First-principles data

tetragonal BiFeO3, uniaxially strained by +2.4% along [110] by MN15-L => largest local spin magnetic moment μ_spin 4.131 μ_B [experimental value: BiFeO3 (R3c): ordered moment = 3.9 μB (for Fe, give or take 0.2, including the spin that spreads onto neighbouring oxygen, at 5 K, by inelastic neutron scattering, on a single crystal)]
tetragonal TiNbTe [P4/nmm] by SOGGA (remark: doubtful: it includes the strain energy of another functional's geometry) => ΔEf -0.5 eV per atom
tetragonal scheelite BiVO4 [I41/a] by r²SCAN (remark: doubtful: two programs disagree under PBEsol) => k at 589 nm 0.000
monoclinic CCl3F3Si [C2/m], under 6 GPa by rVV10 => average volume per atom 16 A^3/atom [experimental value: CCl3F3Si (C2/m) at ambient pressure: volume = 21.24 Å³/atom (diffraction)]
rhombohedral Sc4RhCo2Hg [R-3m], (0001) biaxial strain, ε = -1.2% by GGA-PBEsol => strain perpendicular to the (0001) plane 1.319 %
tetragonal Zr5Al3 [I4/mcm] by MACE-MPA-0 (machine-learned potential) => average volume per atom 21 A^3/atom
PbAl2HfO6 [Amm2] by vdW-DF-cx (remark: doubtful) => hole eff. mass (directional harmonic avg.) 1.162 mₑ
monoclinic Mg3ZnS3Te [Pm] by PBE0 => theoretical Eg 3.6 eV
tetragonal LiCd2AlTe4 [I-42m] by AM05 => average volume per atom 32 A^3/atom
rhombohedral Hf3TiS8 [R-3m] by HSE06+D3(BJ) => theoretical Eg 1.3 eV
monoclinic Be2Sn2P3As [C2] by r²SCAN => conduction-band effective mass 0.33 mₑ
cubic perovskite CaMnO3 by r²SCAN (remark: not the ground state) => largest local spin magnetic moment μ_spin 2.506 μ_B, DOS within ~0.2 eV of EF 0.085 states/eV per atom, spin polarization ratio near the Fermi energy -51.92 % [experimental value: CaMnO3 (orthorhombic perovskite, Pnma): ordered moment = 2.75 μB (for Mn)]
orthorhombic TiMnFePt [Pmmm] by r²SCAN+SOC (remark: doubtful) => DOS within ~0.2 eV of EF 0.519 states/eV per atom, largest local spin magnetic moment μ_spin 3.446 μ_B, max. abs. orbital moment on a single atom 0.052 μ_B
Re2Co3Zn [P-3m1] by HLE17 => DOS within ~0.4 eV of EF 0.736 states/eV per atom, spin polarization ratio near the Fermi energy 15.18 %, largest local spin magnetic moment μ_spin 1.669 μ_B
trigonal KMgBiI6 [P312], (0001) biaxial strain, ε = +1% by r²SCAN => conduction-band effective mass 1.08 mₑ
VC [P-6m2] by PET-OMat-S (machine-learned potential) => incompressibility 307 GPa
tetragonal Y2Ga2Ge2N [I4/mmm] by PET-OMAD-S (machine-learned potential) (remark: without LO-TO splitting) => top zone-centre optical mode 493 1/cm
cubic Sr2FeWO6 [Fm-3m], ferromagnetic (001) planes stacked antiferromagnetically by HSE06 => magnetic moment 0.0 μB per atom
orthorhombic Zn2CrS4 [Ama2] by BEEF-vdW => magnetic moment 0.3 μB per atom
orthorhombic Al2NbB4 [Immm] by LDA => DOS within ~0.2 eV of EF 0.226 states/eV per atom
inverse perovskite Ca3SnO, under 1 GPa by r²SCAN50 => average volume per atom 22 A^3/atom [experimental value: Ca3SnO (Pm-3m) at ambient pressure: volume = 22.59 Å³/atom (diffraction)]
monoclinic In4SiO8 [C2/m], under 16 GPa by WC => conduction-band effective mass 0.19 mₑ
rhombohedral GdCuF6 [R-3m] by GGA-PBEsol => ΔEf -2.6 eV per atom
cubic CrMn2Ni [Fm-3m] by PBEsol+DMFT => theoretical Eg 0.0 eV
Mg2Ni3Si [R-3m], -3% uniaxial strain along [0001] by r²SCAN => mean ε_trans 0.821 %
triclinic KRbSe2O8F2 [P1] by PET-MAD-S 1.6 (machine-learned potential) => average volume per atom 16 A^3/atom
orthorhombic TaNb2Cr2N5 [Imm2], under 5 GPa by PET-OMat-S (machine-learned potential) => average volume per atom 10 A^3/atom
LiClF [I4/mmm] by HSE06 => theoretical lowest direct bandgap 3.025 eV
rhombohedral BaBi2Sc2S7 [R32] by GGA-PBEsol => ΔEf -1.1 eV per atom
tetragonal In4NPAs2 [P-4m2] by MACE-MPA-0 (machine-learned potential) => average volume per atom 25 A^3/atom
trigonal CuZrF6 [P-31c] by GGA-PBEsol => theoretical Eg 0.0 eV
trigonal CrNb2CN2 [P-3m1] by AM05 => DOS within ~0.2 eV of EF 0.318 states/eV per atom, spin polarization ratio near the Fermi energy -5.60 %, largest local spin magnetic moment μ_spin 2.534 μ_B